## magnesium lanthanum tin oxide (MgLa₂SnO₆) (R-3, #148), +2.4% uniaxial deformation along [0001], cell otherwise fixed
HISS results
remark: without LO-TO splitting
highest Γ-point phonon frequency: 703 cm^-1
lab value: unstrained MgLa2SnO6 (P21/c): highest zone-centre phonon 668.6 cm⁻¹ (powder, Raman)

## barium platinum selenide (BaPtSe) (P6₃/mmc, #194)
PET-OMAD-S (machine-learned potential) results
remark: without LO-TO splitting
highest Γ-point phonon frequency: 147 cm^-1

## PdLaGe₂Si (I4mm, #107)
HSE06 hybrid DFT results
remark: without LO-TO splitting
highest Γ-point phonon frequency: 332 cm^-1

## intermetallic LiLuNiSn (F-43m, #216), +2% (001) biaxial strain, out-of-plane dimension fixed
DFT-LDA results
remark: without LO-TO splitting
highest Γ-point phonon frequency: 375 cm^-1

## intermetallic LaMg₆In₂ (P4/mmm, #123), at the lattice parameters of SrMg₆In₂
PET-OMat-S (machine-learned potential) results
remark: without LO-TO splitting
highest Γ-point phonon frequency: 227 cm^-1

## InZnNO (Pmc2₁, #26)
DFT-LDA results
remark: without LO-TO splitting
highest Γ-point phonon frequency: 587 cm^-1

## strontium lead tin oxide (Sr₂PbSnO₆) (P2₁/c, #14)
DFT (PBEsol) results
remark: without LO-TO splitting
highest Γ-point phonon frequency: 639 cm^-1

## Al₃N₂As (I-4m2, #119)
HISS results
remark: without LO-TO splitting
highest Γ-point phonon frequency: 681 cm^-1

## AgSbSn₂ (P4/mmm, #123)
WC results
remark: doubtful: differences from other cells or methods may come from unequal k-meshes, smearings or other settings; without LO-TO splitting
highest Γ-point phonon frequency: 117 cm^-1

## ordered Cd₀.₈Hg₀.₂Te (R3m, #160)
r2SCAN meta-GGA results
remark: without LO-TO splitting
highest Γ-point phonon frequency: 157 cm^-1

## HgPb₂STe₂ (Imm2, #44)
r2SCAN meta-GGA results
remark: without LO-TO splitting
highest Γ-point phonon frequency: 157 cm^-1

## Ag2CdI4 (I-42m), +1.2% biaxial strain in the (100) plane
HSE06 hybrid DFT results
remark: without LO-TO splitting
highest Γ-point phonon frequency: 138 cm^-1

## SrPb3Se4 (Cmmm)
HSE06 hybrid DFT results
remark: without LO-TO splitting
highest Γ-point phonon frequency: 150 cm^-1

## Al6GaP3As4 (R3m)
PET-OMat-S (machine-learned potential) results
remark: without LO-TO splitting
highest Γ-point phonon frequency: 443 cm^-1

## Sn5SSe3Te (R3m), -1.5% uniaxial strain along [0001]
r2SCAN meta-GGA results
remark: without LO-TO splitting
highest Γ-point phonon frequency: 196 cm^-1

## yttrium scandium aluminum nitride (YScAl₂N₄) (P4/mmm, #123)
r2SCAN meta-GGA results
remark: without LO-TO splitting
highest Γ-point phonon frequency: 692 cm^-1

## titanium silicide (TiSi) (P4/mmm, #123)
DFT (PBEsol) results
remark: without LO-TO splitting
highest Γ-point phonon frequency: 364 cm^-1

## ordered CdSe₀.₆Te₀.₄ (R3m, #160)
bond-order (force field) results
remark: without LO-TO splitting
highest Γ-point phonon frequency: 217 cm^-1

## MoHfS₃Te (P3m1, #156), under 0.5 GPa
rVV10 results
remark: without LO-TO splitting
highest Γ-point phonon frequency: 408 cm^-1

## magnesium silver gallium telluride (Mg₂AgGaTe₄) (I-42m, #121), ε_[001] = +1.5%, uniaxial
AM05 results
remark: without LO-TO splitting
highest Γ-point phonon frequency: 271 cm^-1

## Sc₂YLi₃S₃Te₃ (P31m, #157)
DFT (PBEsol) results
remark: without LO-TO splitting
highest Γ-point phonon frequency: 389 cm^-1

## cesium potassium silver antimonide (CsKAgSb) (P2₁/m, #11)
MACE-MPA-0 (machine-learned potential) results
remark: without LO-TO splitting
highest Γ-point phonon frequency: 189 cm^-1

## intermetallic NbRh₂Zn (P4/mmm, #123)
HISS results
remark: without LO-TO splitting
highest Γ-point phonon frequency: 228 cm^-1

## AgCuCl6 (R-3)
DFT (PBEsol) results
remark: without LO-TO splitting
highest Γ-point phonon frequency: 294 cm^-1